First-principles data

Mo3WSe8 in Imm2, orthorhombic, +3.6% biaxial (010) strain at constant perpendicular cell length by PET-OMat-S+D3(BJ) (machine-learned potential) → strain energy 33.20 meV atom⁻¹, average in-plane stress (tensile positive) 6.977 GPa
Ga4Al3P7 in R3m, rhombohedral, ordering with R3m symmetry, 43% of pairs unlike by PET-OMAD-S (machine-learned potential) → volume 20.3 Å³ per atom
Fe2PtPd in I4/mmm, tetragonal by PBE → D(E) averaged from about 0.2 eV below to about 0.2 eV above EF 0.689 states/eV per atom, mean magnitude of the group velocity on the Fermi surface 4.197 10⁵ m/s, spin polarisation of the electronic states near the Fermi level -51.87 %, largest local magnetic moment (spin contribution) 3.156 μ_B
rutile GeO2, -1.2% [001] uniaxial strain by PET-OMAD-S (machine-learned potential) → softest optical mode frequency at q = 0 (negative if unstable) 125.9 cm-1
RhCo3 in P-6m2, hexagonal, under an applied pressure of 20 GPa by PBE → net magnetic moment μ 0.00 μB/atom
Sn3Si3C4Ge2 in P3m1, trigonal by LDA (remark: doubtful: it includes the strain energy of another functional's geometry) → E_f 0.46 eV atom⁻¹
Zn3SSe2 in Imm2, orthorhombic by SevenNet-l3i5 (machine-learned potential) → E_f -0.75 eV atom⁻¹
InGaN2 in P3m1, trigonal, ε_biax = -1.5% in the (0001) plane by HSE06@PBE → calculated minimum vertical band gap 1.473 eV; vs expt.: In0.5Ga0.5N (alloy, wurtzite, P63mc): band gap = 1.75 eV (film, 295 K, optical absorption)
TaNb2WO8 in Cmm2, orthorhombic by r2SCAN → D(E) averaged from about 0.4 eV below to about 0.4 eV above EF 0.383 states/eV per atom
RhCo in R-3m, rhombohedral by PBEsol → D(E) averaged from about 0.2 eV below to about 0.2 eV above EF 1.523 states/eV per atom, mean magnitude of the group velocity on the Fermi surface 3.440 10⁵ m/s, spin polarisation of the electronic states near the Fermi level -27.08 %, largest local magnetic moment (spin contribution) 1.853 μ_B
MgO in Pm-3n, -2% biaxial strain in the (001) plane by PBE (remark: without LO-TO splitting) → ω_max(Γ) 708 cm-1; vs expt.: unstrained MgO (rocksalt, Fm-3m): highest zone-centre phonon = 396 cm⁻¹ (single crystal, 300 K, infrared spectroscopic ellipsometry)
Cs2Pb2Cl3Br3 in P-4m2, tetragonal, ε_biax = +2% in the (001) plane by PBEsol → out-of-plane strain ε⊥ for the (001) orientation -0.506 %
RbLiGe2Cl6 in P4/mmm, tetragonal, under an applied pressure of 3 GPa by PW91 → harmonic mean of the directional hole effective masses 0.035 mₑ
HfZrO4 in I4_1/a, tetragonal by r2SCAN → energy relative to the C2/m phase -1.70 meV atom⁻¹
2H-CuGaO2 in P6_3/mmc, hexagonal, ε_biax = +1% in the (0001) plane by HSE06+D3(BJ)-ATM → calculated minimum vertical band gap 3.425 eV; vs expt.: unstrained CuGaO2 (Pna21): band gap = 1.47 eV (powder, diffuse reflectance absorption edge)
YSc2Al2N5 in Imm2, orthorhombic by LDA → volume 10.6 Å³ per atom
HfZrNb2O8 in Pm, monoclinic, +0.75% [001] uniaxial strain by PBEsol → volume 10.9 Å³ per atom
Sn3CdO4 in P4mm by rev-vdW-DF2 → volume 18.9 Å³ per atom
Ca3Ag3P2Sb in P-6 by PET-OMat-S (machine-learned potential) (remark: without LO-TO splitting) → ω_max(Γ) 225 cm-1
elpasolite Cs2LiYCl6 in Fm-3m, cubic, ε_biax = -0.5% in the (110) plane by MACE-MPA-0 (machine-learned potential) → strain energy 0.165 meV atom⁻¹, average in-plane stress (tensile positive) -0.173 GPa
InGaS2 in I4/mcm, tetragonal, relaxed from I4/mcm by PET-OMAD-S (machine-learned potential) (remark: doubtful: it includes the strain energy of another functional's geometry) → E_f -0.55 eV atom⁻¹
Mg2SiSe6S, freestanding sheet, both in-plane lattice constants changed by +1.5% by PBE (remark: doubtful: the cells may differ in a second way, such as a distortion that only some of them made, so their differences needn't come from the stated change) → electron affinity (EA) 5.24 eV
Na3CaYSe4 in P-43m, cubic by PET-OMat-S (machine-learned potential) → softest optical mode frequency at q = 0 (negative if unstable) 43.17 cm-1
Ga3PAsSb in P3m1, trigonal by PBE (remark: without LO-TO splitting) → ω_max(Γ) 329 cm-1